Computed values

With r²SCAN, we obtain for Nb2AuC in R-3m a calculated VBM–CBM gap of 0.00 eV.
With PBEsol, we obtain for GaInPAs in R3m (remark: without LO-TO splitting) a highest-frequency Γ mode without LO–TO splitting of 351 cm^-1.
With r2SCAN+SOC, we obtain for TaVP2 in P-3m1 (on the lattice of VWP2) a calculated VBM–CBM gap of 0.00 eV.
With PET-MAD-S 1.6 (machine-learned potential), we obtain for NbMo2VC4 in Cmmm a min. optical phonon freq. at Γ (imag. as negative) of -136.1 cm^-1.
Calculations on Ca2YGa3 in P4/mmm with PBEsol (remark: doubtful) yield a c-axis unscreened plasma energy of 3.793 eV.
With PET-OMAD-S (machine-learned potential), we obtain for ZnMgSe2 in I-42d an elastic stiffness coefficient c44 of 27.27 GPa, a Hill-averaged Poisson ratio of 0.339, a polycrystalline P-wave velocity of 4.307 km s⁻¹, a transverse wave speed cT in a polycrystalline solid of 2.128 km s⁻¹ and a ΘD (elastic) of 245.8 K.
With HSE06, we obtain for C15 V2Ta in Fd-3m (+1.6% biaxial strain in the (111) plane) a mean atomic volume of 14.9 A^3/atom. Experimentally, unstrained V2Ta (Fd-3m) has a volume of 15.29 Å³/atom (diffraction).
With r²SCAN, we obtain for SnInCuS4 in I-4 a ΔEf of -0.57 eV per atom.
With HSE12, we obtain for FeSc3O in Pm-3m a calculated VBM–CBM gap of 0.00 eV.
Calculations on Ru4Al7In5 in Cm with PBEsol yield a shear modulus (VRH average) of 62.68 GPa, a Hill-averaged Young's modulus of 157.2 GPa, a Γ-point frequency of the computational cell's topmost phonon branch of 387.7 cm^-1, an enthalpy of mixing ΔH_mix from the P42/mnm end members RuIn3 and RuAl3 of 36.32 meV/atom, a Hill-averaged Poisson ratio of 0.254 and a polycrystalline P-wave velocity of 5.442 km s⁻¹.
With HSE06, we obtain for AlLa2Si in Amm2 (remark: without LO-TO splitting) a highest-frequency Γ mode without LO–TO splitting of 332 cm^-1.
With PET-MAD-S 1.6 (machine-learned potential), we obtain for cubic cadmium sulphide in F-43m (+2% biaxial strain in the (111) plane) a mean atomic volume of 25.9 A^3/atom. In the lab, unstrained CdS (F-43m) shows a volume of 24.81 Å³/atom (diffraction).
With PET-MAD-S 1.6 (machine-learned potential), we obtain for Hg2Li2RbCsSe4 in Cmm2 (remark: without LO-TO splitting) a highest-frequency Γ mode without LO–TO splitting of 346 cm^-1.
With r²SCAN, we obtain for Cu3RhTi4 in P4mm an a of 4.373 Å, a lattice constant c of 6.006 Å, a density of 7.012 g/cc and an average nearest-neighbor distance of 2.573 Å.
With r2SCAN+SOC, we obtain for Ga2Se2Te in Immm a mean atomic volume of 25.0 A^3/atom. Experiment gives Ga2Se2Te (I41md) a volume of 28.26 Å³/atom (diffraction).
Calculations on ZnPt6Mg in Fm-3m with PBEsol yield a mean atomic volume of 14.7 A^3/atom.
With rigid-ion Morse (force field), we obtain for beta-aluminium titanate in Cmcm (+2.4% uniaxial strain along [010]) (remark: doubtful: it relaxed to a cell whose proportions differ from the given one's by over 8%) a strain energy of 3.844 meV/atom and a stress along the uniaxial loading direction (positive for tension) of 4.875 GPa.
With PET-OMAD-S+D3(BJ) (machine-learned potential), we obtain for GaBrI2 in C2/m (remark: without LO-TO splitting) a highest-frequency Γ mode without LO–TO splitting of 272 cm^-1.
Calculations on CaCs2Cl2I2 in I4/mmm (+3% uniaxial strain along [100]) with HSE06 yield a calculated VBM–CBM gap of 5.33 eV.
Calculations on Al4MgSr in P6/mmm with PBEsol yield a mean atomic volume of 21.9 A^3/atom.
With DD-RSH-CAM, we obtain for NaAgCdGeSe4 in I-4 (-0.5% uniaxial strain along [100]) a calculated VBM–CBM gap of 2.34 eV.
Calculations on Tl2Li2STe3 in C2 with r²SCAN yield a mean atomic volume of 31.4 A^3/atom.
Calculations on BeZn3Te3S in Cm with BLYP (remark: doubtful: it includes the strain energy of another functional's geometry) yield a ΔEf of -0.57 eV per atom.
Calculations on Al3NiCo2 in C2/m (-4.5% biaxial strain in the (001) plane, other dimensions held) with LDA yield a near-Fermi-level density of states (DOS, window half-width ≈ 0.2 eV) of 0.377 states/eV per atom.